Computed values

Q: What does r2SCAN meta-GGA give for NaCr$_{2}$O$_{3}$ in #164?
A: The computed smallest direct band-gap energy E$_{g}$,dir is 0.34 eV.

Q: What does DFT (PBE) give for defect chalcopyrite HgAl2Se4 in I-4?
A: The average volume per atom is 26.9 A^3/atom.
Experiment gives it a volume of 24.99 Å³/atom (diffraction).

Q: What does r²SCAN+U give for Sr3Co2O5 in C2/m?
A: The ΔE$_{f}$ is -2.27 eV per atom.

Task: estimate the r2SCAN meta-GGA result for BaYO(BO3) in P-6.
Answer: density ρ 4.92 g cm⁻³, formation energy with respect to competing phases 49 meV/atom and cohesive energy E$_{c}$ 6.67 eV per atom

Q: What does r²SCAN+U give for SrLaFeO$_{4}$ in #107?
A: The average volume per atom is 13.6 A^3/atom.

Q: What does DD-r²SCANH with spin-orbit coupling give for scheelite-type PbWO$_{4}$?
A: The computed bandgap is 4.92 eV.
Experimentally, it has an optical gap of 4.3 eV (exciton peak from polarized reflectivity).

Q: What does r²SCANh give for Cu$_{2}$CoO$_{4}$ in #2?
A: The computed smallest direct band-gap energy E$_{g}$,dir is 0.90 eV and the density ρ is 5.75 g cm⁻³.

Task: estimate the r²SCAN+rVV10 result for Nd3C18Se2F5 in P1.
Answer: density ρ 4.28 g cm⁻³ and formation energy with respect to competing phases 71 meV/atom

Q: What does r²SCAN+D4 give for orthorhombic GeS?
A: The energy per unit area required to peel a layer from the bulk is 26.8 meV Å⁻², the monolayer ionization potential is 5.32 eV, the net sheet magnetisation of a free-standing layer is 0 μB per nm², the computed smallest direct bandgap minus fundamental bandgap of an isolated layer is 0.00 eV and the computed bulk-to-monolayer band-gap widening is 0.68 eV.

Task: estimate the r2SCAN meta-GGA result for La$_{2}$AlGe$_{2}$ in #63.
Answer: density ρ 5.93 g cm⁻³, formation energy with respect to competing phases 54 meV/atom, cohesive energy E$_{c}$ 4.65 eV per atom and total density of states (TDOS) at E$_{F}$ 0.43 per eV per atom

Q: What does r²SCAN+rVV10 give for AuSiAs in Cc?
A: The average volume per atom is 20.3 A^3/atom.

Q: What does r²SCAN with spin-orbit coupling give for rucklidgeite (PbBi2Te4) in R-3m?
A: The E$_{inv}$ (r2SCAN, negative for inverted bands) is -0.22 eV.

Task: estimate the DFT (PBEsol) result for Ta2Ni9Zn in P-3m1.
Answer: ΔE$_{f}$ -0.32 eV per atom

Q: What does r²SCAN+rVV10 give for RbTlSbF5 in Cm (gap: HSE06, wavelength: 589, thickness: 500)?
A: The computed Kane energy at the minimum direct band gap is 1.33 eV.

Task: estimate the r2SCAN meta-GGA result for LiRhPtAs in #129.
Answer: average volume per atom 13.6 A^3/atom

Task: estimate the r²SCAN+rVV10 result for NaFeS2 in P1.
Answer: largest local moment 3.52 μB, magnetic polarization J 0.00 T and energy advantage of parallel spin alignment over the best alternative arrangement -373 meV per magnetic atom

Q: What does r2SCAN meta-GGA give for TiTaCo$_{4}$Ge$_{2}$ in #123?
A: The ΔE$_{f}$ is -0.36 eV per atom.

Task: estimate the r²SCAN+rVV10 result for Ca$_{2}$AgBi in #11.
Answer: rigidity modulus 26 GPa and E 66 GPa

Task: estimate the DFT (PBE) result for ZnS2O7 in C2.
Answer: net magnetization 0.00 μ_B/atom

Task: estimate the r2SCAN meta-GGA result for BaEuSn$_{2}$O$_{6}$ in #65.
Answer: density ρ 7.48 g cm⁻³, formation energy with respect to competing phases 51 meV/atom, cohesive energy E$_{c}$ 5.21 eV per atom and total density of states (TDOS) at E$_{F}$ 0.35 per eV per atom

Q: What does r²SCAN+rVV10 give for triclinic IrTe$_{2}$ in #2?
A: The average volume per atom is 24.4 A^3/atom.
Experiment gives IrTe2 (C2) a volume of 23.77 Å³/atom (100 K, diffraction).

Q: What does r2SCAN meta-GGA give for UPdSn in #186?
A: The ΔE$_{f}$ is -0.55 eV per atom.

Q: What does DFT (PBE) give for Zr$_{3}$Co$_{3}$Ga$_{2}$Si in #38?
A: The net magnetization is 0.00 μ_B/atom.

Q: What does r2SCAN meta-GGA give for rhombohedral CsIrS2 in R-3m?
A: The electronic contribution to the dielectric constant from r2SCAN is 8.21.

Q: What does r²SCAN+U give for VReCl6 in P312?
A: The density ρ is 3.77 g cm⁻³ and the formation energy with respect to competing phases is 20 meV/atom.

Task: estimate the DFT (PBE) result for Nb$_{7}$Ga in #229.
Answer: density ρ 8.40 g cm⁻³, formation energy with respect to competing phases 41 meV/atom, cohesive energy E$_{c}$ 6.52 eV per atom and total density of states (TDOS) at E$_{F}$ 1.13 per eV per atom

Task: estimate the r²SCAN+U+rVV10 result for Al$_{2}$CrO$_{4}$ in #74.
Answer: density ρ 4.16 g cm⁻³ and formation energy with respect to competing phases 171 meV/atom

Q: What does DD-r²SCANH with spin-orbit coupling give for BaCdSi$_{2}$O$_{6}$ in #15?
A: The lowest direct band-to-band transition energy minus band gap in DD-r2SCANH is 0.09 eV.

Task: estimate the r2SCAN meta-GGA result for PbSiO3 in Pm-3m.
Answer: computed bandgap 2.19 eV

Task: estimate the r2SCAN meta-GGA result for Ni(CN)$_{2}$ in #12.
Answer: density ρ 2.42 g cm⁻³, formation energy with respect to competing phases 299 meV/atom and cohesive energy E$_{c}$ 5.60 eV per atom
When Ni(CN)2 (tetragonal) is measured, the density is 2.393 g/cm³.

Q: What does HSE06 hybrid DFT give for triclinic BiAl4Se5 in P1?
A: The computed smallest direct band-gap energy E$_{g}$,dir is 1.54 eV.

Q: What does HSE06 hybrid DFT give for CsYMo$_{2}$O$_{8}$ in #164?
A: The net magnetization is 0.00 μ_B/atom.